Computed values

## Sr<sub>2</sub>CdSbP (Cmc2<sub>1</sub>, no. 36), carriers: holes
HSE06 results
hole mass m<sub>h</sub> along the lowest-mass direction with the HSE06 hybrid functional: 0.22 m0
HSE06 hole effective mass along the heaviest direction: 1.52 m0
assured hole density-of-states effective mass (HSE06): 0.60 m0
N<sub>v</sub>*K* for holes (HSE06): 1.4
assured p-type complexity factor at the HSE06 level: 1.4
minimum vertical separation between the two highest valence bands near the VBM (HSE06): 0.17 eV

## Tl<sub>2</sub>SiSe<sub>3</sub> (P-1, no. 2)
r2SCAN+rVV10 results
V/N: 28.5 Å3/atom

## Zn<sub>5</sub>Te<sub>4</sub>Se (I-4, no. 82)
r2SCAN results
shear modulus: 26 GPa
E: 67 GPa

## In<sub>3</sub>Te (R-3m, no. 166)
r2SCAN+rVV10, from the optical spectrum results
ω<sub>p</sub>,intra: 6.16 eV

## ZrPd<sub>2</sub> (I4/mmm, no. 139)
r2SCAN results
r²SCAN fraction of the positive part of CTE(300 K) compensated by modes with γ<sub>i</sub> < 0: 0.00 %
α<sub>V</sub>/3 at 300 K (r2SCAN, full QHA): 11.5 ppm/K

## (101)-oriented Ti<sub>8</sub>ON<sub>3</sub> surface (P2/m, no. 10)
r2SCAN results
work function Φ: 3.56 eV

## cubic calcium metagermanate perovskite
HSE06 results
calculated E<sub>g</sub> (direct): 3.83 eV

## Ti<sub>3</sub>SnO<sub>8</sub> (Immm, no. 71)
HSE06 results
calculated bandgap: 3.44 eV

## Ti2AlN (P63/mmc)
r2SCAN results
line resistivity at 8 nm linewidth and 300 K (square cross-section, r2SCAN): 29.0 uOhm cm

## (0001)-oriented Mg<sub>3</sub>Fe<sub>8</sub>Cd surface (R3m, no. 160)
r2SCAN results
γ<sub>surf</sub>: 1.62 J/m2

## CaGaO(BO<sub>3</sub>) (Ccc2, no. 37)
r2SCAN results
V/N: 13.4 Å3/atom
experiment: volume 13.38 Å³/atom (diffraction)

## SmAgSe2 (P-421m)
HSE06 results
remark: 4f levels left out
calculated E<sub>g</sub> (direct): 1.81 eV

## Mg<sub>2</sub>ZnP<sub>2</sub> (P3m1, no. 156)
a thermal average over PBEsol's bands (fitted to HSE06's, with spin-orbit coupling) results
hole conductivity effective mass (HSE06 bands): 0.443 m0

## CuV<sub>2</sub>Te<sub>4</sub> (Pm, no. 6)
r2SCAN results
total magnetic moment per atom: 0.52 μB per atom

## PbGe(BO<sub>3</sub>)<sub>2</sub> (R-3, no. 148)
r2SCAN results
incompressibility: 136 GPa

## Ho3GaTe2 (Immm)
Boltzmann equation in r2SCAN+rVV10 results
remark: without scattering by electrons; metallic, and in good metals electrons carry most of the heat; the lattice part leaves out scattering by electrons, so may be too high
κ<sub>L</sub>,max/κ<sub>L</sub>,min (r2SCAN+vdW, 300 K): 1.24
vdW-corrected r2SCAN phonon thermal conductivity κ<sub>ph</sub> in the direction of poorest heat conduction at 300 K: 10.59 W/m·K
BTE-calculated mean phonon thermal conductivity κ<sub>ph</sub> at 300 K using the r²SCAN functional: 11.87 W/m·K